monoclinic K2Sb4O11 (No. 12)
functional: r²SCAN
remark: without LO-TO splitting
maximum zone-center phonon frequency (no LO-TO splitting): 849 cm-1

orthorhombic NbSn2 (No. 70)
functional: r²SCAN
remark: without LO-TO splitting
maximum zone-center phonon frequency (no LO-TO splitting): 238 cm-1

LiHSeO3 (P212121)
functional: r²SCAN
remark: without LO-TO splitting
maximum zone-center phonon frequency (no LO-TO splitting): 2936 cm-1

cubic MgCr2Se4 (No. 227)
functional: r²SCAN
remark: without LO-TO splitting
maximum zone-center phonon frequency (no LO-TO splitting): 296 cm-1

rhombohedral Sr3Ca3TiS8 (No. 166)
functional: r2SCAN+rVV10
remark: without LO-TO splitting
maximum zone-center phonon frequency (no LO-TO splitting): 287 cm-1

hexagonal MnPtGa
functional: r²SCAN
remark: without LO-TO splitting
maximum zone-center phonon frequency (no LO-TO splitting): 251 cm-1

tetragonal Ta2Ir2InSb (No. 122)
functional: r²SCAN
remark: without LO-TO splitting
maximum zone-center phonon frequency (no LO-TO splitting): 214 cm-1

6H-ZnS (P63mc)
functional: r²SCAN
remark: without LO-TO splitting
maximum zone-center phonon frequency (no LO-TO splitting): 341 cm-1
experiment: ZnS (F-43m): highest zone-centre phonon = 278 cm⁻¹ (at 16 K, by Raman scattering)

hexagonal La4MnOSe6 (No. 186)
functional: r²SCAN
remark: without LO-TO splitting
maximum zone-center phonon frequency (no LO-TO splitting): 345 cm-1

orthorhombic ZrSe5 (No. 63)
functional: r2SCAN+rVV10
remark: has imaginary modes; without LO-TO splitting
maximum zone-center phonon frequency (no LO-TO splitting): 307 cm-1

tetragonal Ba2RhO4 (No. 142)
functional: r²SCAN
remark: without LO-TO splitting
maximum zone-center phonon frequency (no LO-TO splitting): 609 cm-1

orthorhombic Rb2KH3 (No. 71)
functional: r2SCAN+rVV10
remark: without LO-TO splitting
maximum zone-center phonon frequency (no LO-TO splitting): 679 cm-1

monoclinic Cu3NiO(PO4)2 (No. 14)
functional: r2SCAN+U
remark: without LO-TO splitting
maximum zone-center phonon frequency (no LO-TO splitting): 1150 cm-1

LaP5O14 (P21/c)
functional: r²SCAN
remark: without LO-TO splitting
maximum zone-center phonon frequency (no LO-TO splitting): 1380 cm-1

BaCaTiO4 (P21/m)
functional: r²SCAN
remark: has imaginary modes; without LO-TO splitting
maximum zone-center phonon frequency (no LO-TO splitting): 803 cm-1

Cu2ZnSnSeS3 (P1)
functional: r²SCAN
remark: without LO-TO splitting
maximum zone-center phonon frequency (no LO-TO splitting): 333 cm-1

La3NiPd2Sn3 (P-62m)
functional: r²SCAN
remark: without LO-TO splitting
maximum zone-center phonon frequency (no LO-TO splitting): 181 cm-1

cubic Bi4Mn6O19 (No. 197)
functional: r2SCAN+U
remark: has imaginary modes; without LO-TO splitting
maximum zone-center phonon frequency (no LO-TO splitting): 688 cm-1

hexagonal CsAs4O6I (No. 191)
functional: r2SCAN+rVV10
remark: without LO-TO splitting
maximum zone-center phonon frequency (no LO-TO splitting): 780 cm-1

rhombohedral InNbF6 (No. 148)
functional: r²SCAN
remark: without LO-TO splitting
maximum zone-center phonon frequency (no LO-TO splitting): 658 cm-1

tetragonal Ag2CdO4 (No. 88)
functional: r²SCAN
remark: without LO-TO splitting
maximum zone-center phonon frequency (no LO-TO splitting): 612 cm-1

tetragonal Cu2MnAlTe4 (No. 121)
functional: r2SCAN+rVV10
remark: without LO-TO splitting
maximum zone-center phonon frequency (no LO-TO splitting): 311 cm-1

Cd2(SeO3)F2 (Pnma)
functional: r²SCAN
remark: without LO-TO splitting
maximum zone-center phonon frequency (no LO-TO splitting): 825 cm-1

orthorhombic DyCoO3 (No. 62)
functional: r2SCAN+U
remark: without LO-TO splitting
maximum zone-center phonon frequency (no LO-TO splitting): 686 cm-1